Compound	Symmetry	Case	Method	Remark	Result	measured
L10 CoPt	No. 123	ε_[001] = +2%, uniaxial	HSE06	-	net moment 1.24 μB/atom	unstrained CoPt (P4/mmm): net moment = 1.2 μB/atom
CdHOBr	No. 186	ε_biax = +3% in the (0001) plane	r2SCAN	-	static permittivity 9.7	-
Ga4GeAs2Se	No. 121	-	SevenNet-0 (machine-learned potential)	without LO-TO splitting	top optical phonon 219 cm-1	-
Ta2Co	No. 140	-	PBEsol	-	volume 15.1 Å³/atom	volume = 15.49 Å³/atom (diffraction)
VCuAl2	P4/mmm	-	PET-MAD-S 1.6 (machine-learned potential)	-	elastic constant C44 109.3 GPa; Poisson's ratio (Hill average) 0.218; longitudinal speed of sound in a polycrystal 7.038 km/s; transverse speed of sound in a polycrystal 4.228 km/s; elastic Debye temperature 586.9 K	-
LaCo4Ga	No. 65	-	HSE06	-	volume 16.6 Å³/atom	-
MgZn2O3	No. 156	ε_biax = +3% in the (0001) plane	r2SCAN	-	volume 12.3 Å³/atom	-
half-Heusler ZrPdGe	-	-	AM05	doubtful	static permittivity 22.6	-
alpha-HgS	-	ε_biax = +1% in the (0001) plane	DD-r2SCANH	-	calculated band gap 2.44 eV	unstrained HgS (P3121): band gap = 2.0 eV (red form)
Lu3GeS2	No. 164	-	r2SCAN	-	density 8.714 g/cm³; mean distance to the nearest neighbour 2.730 Å; lattice constant a 3.923 Å; lattice constant c 9.461 Å; mean distance from the Lu site to its 6 nearest neighbours 2.760 Å	-
Ga3P2As	P3m1	-1.5% biaxial strain in the (0001) plane	r2SCAN	-	energy relative to the unstrained cell 6.157 meV/atom; mean in-plane stress, positive in tension -3.084 GPa	-
TiHfCAs	No. 187	-	rVV10	-	calculated band gap 0.00 eV	-
CaMgGe	P63/mmc	-	GAM	doubtful: it relaxed to a cell whose proportions differ from the given one's by over 8%	energy of formation -0.14 eV/atom	-
Y3Zn2CdIn6	No. 12	ε_[010] = +2%, uniaxial	r2SCAN	without LO-TO splitting	top optical phonon 186 cm-1	-
chalcopyrite CuGaSe2	I-42d	+0.8% uniaxial strain along [100]	r2SCAN	without LO-TO splitting	top optical phonon 244 cm-1	unstrained CuGaSe2 (chalcopyrite, I-42d): highest zone-centre phonon = 273 cm⁻¹ (single crystal, E mode, Raman)
SrMg5Bi4	No. 164	-	B3PW91	-	calculated band gap 1.01 eV	-
VGeW	No. 107	-	RPA@r2SCAN	-	energy of formation -0.04 eV/atom	-
ZnAg	R-3m	-	PBEsol	-	phonon-limited resistivity at 300 K 5.5 μΩ cm	ZnAg (phase not stated): resistivity = 6.2 μΩ cm (298 K)
Mo3Cr	No. 71	ε_biax = -1% in the (001) plane	r2SCAN	-	calculated band gap 0.00 eV	-
Nb4Ni	No. 69	at 12 GPa	PBEsol	-	lowest optical phonon at the zone centre (negative if imaginary) 80.64 cm⁻¹	-
TiMoAl	No. 194	-	HISS	-	volume 15.3 Å³/atom	-
SrAgF4	No. 140	-	r2SCAN	-	density of states within about 0.4 eV of the Fermi level 0.452 states/eV per atom	-
V3CuN	No. 221	-	PBEsol	-	bulk modulus 236 GPa	-
GaAl5P6	No. 21	-	PET-OMAD-S (machine-learned potential)	-	volume 20.4 Å³/atom	-
IrAl5	No. 47	-	r2SCAN	-	volume 14.9 Å³/atom	-
Ti3ZnAl3Si2	No. 189	-	PBEsol	-	elastic constant C33 163.6 GPa; elastic constant C44 93.07 GPa; Poisson's ratio (Hill average) 0.279; longitudinal speed of sound in a polycrystal 7.120 km/s; transverse speed of sound in a polycrystal 3.943 km/s; elastic Debye temperature 532.8 K	-
CdGaAlSeS2Te	No. 1	-	r2SCAN+SOC	-	mean electron mass 0.22 m_e	-
HfZrS2Te2	No. 156	-	r2SCAN+rVV10	-	lowest optical phonon at the zone centre (negative if imaginary) 16.87 cm⁻¹	-
monoclinic InSe	No. 12	-	B1WC	-	calculated band gap 1.71 eV	InSe (rhombohedral, R3m): band gap = 1.32 eV (indirect)
NaLiTa2S4	No. 164	ε_biax = -0.5% in the (0001) plane	PET-OMAD-S (machine-learned potential)	-	volume 16.2 Å³/atom	-
ZrTi3Ag2Cu2	No. 107	-	PET-OMat-S (machine-learned potential)	-	shear modulus (Hill average) 44.80 GPa; Young's modulus (Hill average) 118.6 GPa; highest zone-centre vibration of the computed cell 274.5 cm⁻¹; energy of mixing from Ti2AgCu and Zr2AgCu in the P4mm structure 18.07 meV/atom; Poisson's ratio (Hill average) 0.324; longitudinal speed of sound in a polycrystal 4.878 km/s	-
Ba3Sc2ZrS9	P-3m1	-	MS-PBEl	doubtful: it includes the strain energy of another functional's geometry	energy of formation -1.77 eV/atom	-